{"compound": "thallium tantalum selenide", "space_group": "I-43m", "method": "HSE06", "calculated band-gap energy [eV]": 2.68}
{"compound": "LaAl2Ge2", "space_group": "P-3m1", "method": "r²SCAN+rVV10", "E_form [eV atom⁻¹]": -0.55}
{"compound": "FeAlNbO6", "space_group": "P1", "system": "element: Li", "method": "r²SCAN+U", "mean binding energy of lithium in the interstices [eV atom⁻¹]": 5.23, "average lithium insertion voltage [V]": 5.23, "volumetric strain ΔV/V0 due to filling with Li [%]": 1.1, "decomposition energy after filling with lithium (negative if stable) [meV per atom]": 57, "average Li intercalation voltage [V]": 5.23}
{"compound": "Na4CdP2", "space_group": "R-3m", "method": "r²SCAN", "D_calc [g/cc]": 2.40, "decomposition energy ΔEd (compound minus competing phases) [meV per atom]": 1, "E_coh [eV atom⁻¹]": 2.20}
{"compound": "Co2ZrSb", "space_group": "Fm-3m", "method": "r²SCAN", "maximum local moment m_max [μ_B]": 1.49, "Js [T]": 0.54, "absolute DOS spin polarization at EF [%]": 15, "energetic preference for ferromagnetism over the lowest-lying alternative ordering [meV per magnetic atom]": 61}
{"compound": "KLaNbMoO6", "space_group": "C2/m", "method": "r²SCAN", "net magnetization [μ_B/atom]": 0.00}
{"compound": "FeAlBr6", "space_group": "R3", "method": "r²SCAN", "atomic volume [Å³ per atom]": 28.8}
{"compound": "K2Ba2Cu3F12", "space_group": "C2/m", "method": "GGA-PBE", "atomic volume [Å³ per atom]": 15.8}
{"compound": "double perovskite Pr2CoRuO6", "method": "r²SCAN+U", "remark": "4f moments left out", "maximum local moment m_max [μ_B]": 2.57, "Js [T]": 0.00, "energetic preference for ferromagnetism over the lowest-lying alternative ordering [meV per magnetic atom]": -16}
{"compound": "Hf2ON2", "space_group": "I-42d", "method": "r²SCAN+rVV10", "atomic volume [Å³ per atom]": 12.8}
{"compound": "Ca2MgNi7B2", "space_group": "R3m", "method": "r²SCAN", "atomic volume [Å³ per atom]": 12.5}
{"compound": "La2Mn3N4", "space_group": "P-1", "method": "r²SCAN", "maximum local moment m_max [μ_B]": 3.23, "Js [T]": 0.00, "energetic preference for ferromagnetism over the lowest-lying alternative ordering [meV per magnetic atom]": -510}
{"compound": "Cs2NaSnBr6", "space_group": "P4/m", "system": "no spin", "method": "r²SCAN+rVV10", "E_form [eV atom⁻¹]": -1.52}
{"compound": "HfMn3Rh4", "space_group": "R-3m", "method": "r²SCAN", "net magnetization [μ_B/atom]": 1.69}
{"compound": "BaMgHgAs2", "space_group": "Pnma", "method": "r²SCAN+rVV10", "atomic volume [Å³ per atom]": 26.4}
{"compound": "ThBi2", "space_group": "P4/nmm", "method": "r²SCAN", "bulk modulus K [GPa]": 69}
{"compound": "HgZn2Cl6", "space_group": "C2/m", "method": "r²SCAN+rVV10", "E_form [eV atom⁻¹]": -1.18}
{"compound": "Cu2ZnGeSe4", "space_group": "Pmn21", "method": "HSE06", "calculated minimum direct band gap [eV]": 0.94, "lab value": "Cu2ZnGeSe4 (I-4): band gap 1.38 eV (powder, diffuse reflectance)"}
{"compound": "Ni2Hf2Ta3O13", "space_group": "Pm", "method": "GGA-PBE", "E_form [eV atom⁻¹]": -2.55}
{"compound": "CuCd2O2Cl2", "space_group": "I4/mmm", "method": "r²SCAN linear response, Monte Carlo", "Néel point calculated by the linear-response method [K]": 244}
{"compound": "TaTeBr3", "space_group": "P2/c", "method": "r²SCAN+D4", "E_form [eV atom⁻¹]": -0.86}
{"compound": "Pb4CuO5", "space_group": "P21/m", "method": "r²SCAN", "E_form [eV atom⁻¹]": -1.11}
{"compound": "aluminium oxyfluoride", "space_group": "I41md", "method": "r²SCAN+D4", "E_form [eV atom⁻¹]": -3.43}
{"compound": "cesium tetrathioantimonate", "space_group": "I-43m", "method": "HSE06", "calculated minimum direct band gap [eV]": 3.46}